First-principles data

Within GGA-PBEsol, tetragonal ordered ZnS0.5Se0.5 [P-4m2, #115] (ε_biax = +3% in the (001) plane) is found to have a lowest zone-centre optic mode frequency (negative when imaginary) of 79.42 cm^-1, a direction-averaged optical dielectric constant of 6.836 and a long-wavelength refractive index n_∞ averaged over polarisation directions of 2.615.
wurtzite Si0.5Ge0.5 [P63mc, #186] (ε_biax = -0.8% in the (0001) plane) was studied in GGA-PBEsol, where its cell volume per atom equals 20.9 Å3/atom.
Within PET-MAD-S 1.6 (machine-learned potential), PbSb2O6 [P-31m] (+2% biaxial strain in the (0001) plane) is found to have an E_strain of 9.942 meV per atom and a mean in-plane stress σ_∥ (positive = tensile) of 5.321 GPa.
Within GW (G0W0@PBE), zincblende gallium monoarsenide (at a pressure of 0.5 GPa) is found to have a computed E_g^dir of 1.048 eV. Experimentally, GaAs (zincblende, F-43m) at ambient pressure has a band gap of 1.43 eV.
Within GGA-PBEsol, hexagonal TaZr2NbN4 [P-6m2, #187] is found to have a cell volume per atom of 11.0 Å3/atom.
Within r²SCAN, hexagonal LaLiGe [P63mc, #186] is found to have a ΔH_f of -0.78 eV per atom.
hexagonal diamond Si [P63/mmc] (+1.5% shear strain between [1-100] and [11-20]) was studied in GW (G0W0@PBE), where its computed band gap equals 0.73 eV. Experimentally, unstrained Si (4-layer polytype, P63/mmc) has a band gap of 1.2 eV (optical transmission).
tetragonal silver gallium ditelluride (AgGaTe2) [I-42d, #122] was studied in r2SCAN+rVV10, where its electron effective mass m* equals 0.07 m0.